DFT results

Calculations on MoCSi (space group I4mm) with LAK (remark: doubtful: it includes the strain energy of another functional's geometry) yield an E<sub>f</sub> of 0.6 eV/atom. Calculations on rhombohedral LaAlO3 (space group R-3c) with PBE0 yield a theoretical bandgap energy of 6.1 eV. In experiments on it, the band gap is 5.6 eV (perovskite). Calculations on MgBi (space group P-6m2) ((0001)-plane biaxial strain: +2%) with DFT-PBEsol yield a cell volume per atom of 27 Å³ per atom. With DFT-PBE, we obtain for a nanosheet of Zn<sub>2</sub>NBr a theoretical E<sub>g</sub>^dir of 0.613 eV. With DFT-PBE, we obtain for Mo<sub>2</sub>GaC MAX phase (space group P6<sub>3</sub>/mmc) ((0001)-plane biaxial strain: +0.75%) an electronic density of states near the Fermi level (within about 0.2 eV) of 0.562 states/eV per atom. Calculations on SiWSe<sub>5</sub> (space group I4mm) with DFT-r2SCAN yield an electronic density of states near the Fermi level (within about 0.2 eV) of 0.388 states/eV per atom. With DFT-PBEsol, we obtain for Zr<sub>3</sub>Si<sub>3</sub>N<sub>8</sub> (space group P-6) a min. optical phonon freq. at Γ (imag. as negative) of -156.8 1/cm, an average high-frequency dielectric constant of 6.078, a mean long-wavelength refractive index of 2.465 and a birefringence Δn (n<sub>e</sub> − n<sub>o</sub>) of 0.089. With PET-OMat-S (machine-learned potential), we obtain for BiMn<sub>2</sub>SbO<sub>6</sub> (space group Cm) a cell volume per atom of 14 Å³ per atom. Calculations on Ba<sub>2</sub>CdGeO<sub>5</sub> (space group Pmm2) (P = 3 GPa) with DFT-PBE yield a cell volume per atom of 17 Å³ per atom. With DFT-PBEsol, we obtain for orthorhombic chromium monoboride (+2% [010] uniaxial strain, lateral dimensions fixed) (remark: without LO-TO splitting) an ω<sub>max</sub>(Γ) of 830 1/cm. With DFT-r2SCAN, we obtain for Ba3V2AlO9 (space group Cm) a net spin moment of 0.1 Bohr magnetons per atom. Calculations on zirconium(IV) silicate (space group F-43m) ((110)-plane biaxial strain: -1.5%) with DFT-r2SCAN yield a min. optical phonon freq. at Γ (imag. as negative) of -60.60 1/cm. Calculations on In<sub>2</sub>GaAlS<sub>5</sub>O (space group Cm) with SevenNet-l3i5 (machine-learned potential) yield an E<sub>f</sub> of -0.8 eV/atom. Calculations on Li<sub>4</sub>Cr<sub>5</sub>Sn<sub>3</sub>O<sub>16</sub> (space group Cm) with DFT-r2SCAN yield a net spin moment of 0.5 Bohr magnetons per atom. Calculations on germanium(IV) oxide (space group P3<sub>1</sub>21) (P = 6 GPa) with DFT-PBE yield a cell volume per atom of 12 Å³ per atom. Measurements on GeO2 (P42/mnm) at ambient pressure find a volume of 9.26 Å³/atom (diffraction). With DFT-PBEsol, we obtain for PtCu<sub>6</sub> (space group R-3m) ((0001)-plane biaxial strain: -3%) an electronic density of states near the Fermi level (within about 0.2 eV) of 0.315 states/eV per atom and a mean in-plane stress σ<sub>∥</sub> (positive = tensile) of -13.01 GPa. With MACE-MPA-0 (machine-learned potential), we obtain for HfGe<sub>3</sub>Si<sub>2</sub>N<sub>8</sub> (space group Pm) a bulk elastic modulus of 168 GPa. Calculations on AgAu<sub>2</sub>Sn (space group Pmm2) (+3.6% [010] uniaxial strain) with DFT-PBEsol (remark: doubtful: the k-mesh, or the interpolation on it, may be too coarse) yield an E<sub>strain</sub> of 3.139 meV atom⁻¹ and a σ<sub>uniaxial</sub> (tensile > 0) of 0.943 GPa. Calculations on PtS2 (space group P63/mmc) with DFT (LDA) (remark: doubtful: it includes the strain energy of another functional's geometry) yield an energy relative to the 1T phase of 554.6 meV atom⁻¹. With HSE06@PBE, we obtain for Sr<sub>2</sub>HfZrO<sub>6</sub> (space group P4/mmm) a theoretical E<sub>g</sub>^dir of 5.666 eV. Calculations on SiGe (space group P3m1) with DFT-PBE yield a theoretical E<sub>g</sub>^dir of 0.499 eV. Calculations on InAl<sub>2</sub>AsSb<sub>2</sub> (space group Cm) with WC yield a theoretical bandgap energy of 0.5 eV. With DFT-PBEsol, we obtain for P<sub>3</sub>Sb (space group Pm) an electronic density of states near the Fermi level (within about 0.2 eV) of 0.201 states/eV per atom, a G<sub>VRH</sub> of 27.15 GPa, a polycrystalline Young's modulus (Hill) of 69.55 GPa, a ν<sub>H</sub> of 0.281, a polycrystalline longitudinal sound velocity of 4.476 km/s and a transverse wave speed c<sub>T</sub> in a polycrystalline solid of 2.471 km/s. With bond-order (force field), we obtain for wurtzite GaAs (space group P63mc) a bulk elastic modulus of 75 GPa. In experiments on GaAs (F-43m), the bulk modulus is 74.8 GPa (single crystal, 300 K, from single-crystal elastic constants). Calculations on pyrophanite (manganese metatitanate) (space group R-3) with DFT-PBEsol yield a net spin moment of 0.0 Bohr magnetons per atom. Calculations on Mg<sub>4</sub>As<sub>2</sub>Se (space group P-6m2) with DFT-r2SCAN yield a theoretical E<sub>g</sub>^dir of 1.163 eV. With r2SCAN+D3(BJ), we obtain for Ca<sub>3</sub>Cu<sub>2</sub>O<sub>4</sub>Cl<sub>2</sub> (space group I4/mmm) an electronic density of states near the Fermi level (within about 0.4 eV) of 0.141 states/eV per atom. Calculations on tin(IV) oxide (space group C2/c) with DFT-PBEsol yield a theoretical bandgap energy of 1.2 eV. When SnO2 (P42/mnm) is measured, the band gap is 3.5 eV (approximate). With DFT-PBEsol, we obtain for diamond-cubic germanium (space group Fd-3m) a Vickers hardness H<sub>V</sub> from an empirical formula of 7.231 GPa, a polycrystalline longitudinal sound velocity of 4.989 km/s, a transverse wave speed c<sub>T</sub> in a polycrystalline solid of 3.009 km/s and a θ<sub>D</sub>^el of 349.3 K. In the lab, Ge (Fd-3m) shows a microindentation hardness of 800 kgf/mm², or 7.85 GPa (single crystal), a longitudinal speed of sound of 5.18 km/s (293 K), a transverse speed of sound of 3.26 km/s and a Debye temperature of 360 K (approximate value). With DFT-PBEsol, we obtain for InBNAs (space group P3m1) a min. optical phonon freq. at Γ (imag. as negative) of 91.43 1/cm. Calculations on MgCd<sub>5</sub>S<sub>3</sub>Se<sub>3</sub> (space group P3m1) ((0001)-plane biaxial strain: -1%) with DFT-PBE yield an E<sub>strain</sub> of 1.672 meV atom⁻¹ and a mean in-plane stress σ<sub>∥</sub> (positive = tensile) of -0.847 GPa. With MACE-MPA-0 (machine-learned potential), we obtain for Cd<sub>4</sub>S<sub>2</sub>SeTe (space group I-4m2) (remark: without LO-TO splitting) an ω<sub>max</sub>(Γ) of 233 1/cm.